DFT results

Ca4AsCl5 (space group Immm) was studied in r2SCAN+rVV10, where its density equals 2.63 g cm⁻³ and its crystal binding energy relative to isolated atoms equals 4.31 eV per atom.

Within r2SCAN, a 4H-SiC sample with 10^20.7 aluminum impurity atoms per cubic centimeter, grown at an anion share of 0.7 and a temperature of 2200 °C (remark: in holes, at the solubility limit) is found to have a log10 of the doping limit per cubic centimeter of 20.61.

Within PBEsol, Cu: the Cu(111) surface with 1 Cl, 2 Cu and 1 S added, structure fe64d2 is found to have an energy relative to the starting structure of -0.12 eV.

trigonal AlLiCs2Cl6 (space group P-3m1) (start: r²SCAN) was studied in GW (G0W0 from r2SCAN), where its calculated E_g equals 8.10 eV.

Within r2SCAN meta-GGA, tetragonal Pt5TaSi (space group P4/nmm) is found to have a density of 18.12 g cm⁻³, a formation energy with respect to competing phases of 3 meV per atom, a crystal binding energy relative to isolated atoms of 6.63 eV per atom and a total density of states (TDOS) at E_F of 0.32 per eV per atom.

Within r2SCAN meta-GGA, tetragonal BiPbCo2Zr2 (space group P-4m2) is found to have a largest local moment of 0.75 μ_B, a magnetic polarization J of 0.00 T, a modulus of the electron spin polarization P(E_F) of 0.0 % and a lowest energy among non-FM spin configurations, referenced to FM of -14 meV per magnetic atom.

tetragonal Nb5SiSb2 (space group I4/mcm) was studied in r2SCAN meta-GGA, where its density equals 8.49 g cm⁻³, its formation energy with respect to competing phases equals 51 meV per atom, its crystal binding energy relative to isolated atoms equals 5.69 eV per atom and its total density of states (TDOS) at E_F equals 0.54 per eV per atom.

a cubic zinc telluride(110) slab (atoms: as cut) was studied in band alignment in G0W0 (on r2SCAN's bands), where its G0W0 ionization potential equals 5.93 eV and its depth of the G0W0 quasiparticle conduction band edge below the vacuum level equals 3.29 eV. As measured, it has an ionisation energy of 5.76 eV ((110) face). As measured, ZnTe (zincblende, F-43m) has an electron affinity of 3.53 eV.

cubic cesium tin(IV) bromide (gap: HSE06, wavelength: 589, thickness: 500) was studied in r2SCAN+rVV10 with independent particles and HSE06's gap, at long wavelengths, where its long-wavelength refractive index (IPA) equals 1.89 and its long-wavelength birefringence in the independent-particle approximation equals 0.000.

Sc on Si's site in AlSi34BC34N2 (space group P3m1) was studied in r2SCAN meta-GGA, where its width of the acceptor-related luminescence band at room temperature equals 0.42 eV and its Huang-Rhys factor of the defect equals 4.3.

The (100) surface of baddeleyite-type NbON (space group P21/c) was studied in r2SCAN+rVV10, where its ionization potential (semilocal DFT) equals 7.23 eV and its semi-local DFT electron affinity (EA) equals 5.25 eV.

Al2O3: α-Al2O3 with 1 Cl and 1 N added, and 3 O removed, structure 199462 was studied in PBEsol, where its energy relative to the starting structure equals 0.09 eV.

chalcopyrite ZnSnP2 (space group I-42d) was studied in r2SCAN+rVV10, where its net spin moment equals 0.00 μB/atom.

Within r2SCAN meta-GGA, La3Ta2N6 (space group C2/m) is found to have an atomic volume of 15.3 Å³/atom. Measurements on La3Ta2N6 (I4/mmm) find a volume of 15.38 Å³/atom (293 K, diffraction).

tetragonal SnAlCuSe4 (space group I-4) was studied in HSE06 hybrid DFT, where its calculated minimum direct band gap equals 1.59 eV.

calcite-type AlBO3 (space group R-3c) (face: (0 0 1)) was studied in r2SCAN, with faces that PET-OMat relaxed and DFT didn't, where its formation energy ΔE_f of a 5 nm nanocrystal, based on slabs optimized with a machine-learning force field alone equals -2.900 eV per atom.

a monoclinic Cu2Tl2GeS4(100) slab (space group P2/c) was studied in HSE06, with the vacuum from r2SCAN+rVV10, where its IP_HSE06 equals 4.19 eV and its EA (HSE06, most stable surface) equals 2.78 eV.

Within r2SCAN meta-GGA, CsRbIrGe (space group P3m1) is found to have a formation energy of 0.06 eV per atom.

RbNa2BaH5 (space group Amm2) was studied in r2SCAN meta-GGA, where its formation energy with respect to competing phases equals 35 meV per atom.

a rhombohedral Al2MgSe4(0001) slab (space group R-3m) was studied in r2SCAN+rVV10, where its ionization potential (semilocal DFT) equals 5.22 eV and its semi-local DFT electron affinity (EA) equals 3.30 eV.

Within the study of doping limits (r2SCAN+rVV10, against HSE06's band edges), rhombohedral Ca2AsI (space group R-3m) is found to have a p-type doping limit above the VBM of 0.22 eV, an n-type Fermi-level pinning position below the conduction band edge of -0.39 eV and a minimum of the electron and hole doping limits of -0.39 eV.

AlIn3As2Sb2 on InAs at +0.8% strain, cation first was studied in DFT (PBEsol), where its strain magnitude in the barrier equals 1.14 %.

H_i in orthorhombic AlRe2Si3 (space group Amm2) was studied in r2SCAN meta-GGA, where its single-atom hydrogen binding energy in the host equals -1.88 eV, its ΔV on adding one H atom equals 5.3 Å^3 and its net spin moment change of the simulation cell after inserting one hydrogen atom equals 0.00 μ_B.

Within r2SCAN+rVV10, a rhombohedral Ce4Li2N4S3(0001) slab (space group R3m) is found to have an ionization energy of 3.92 eV.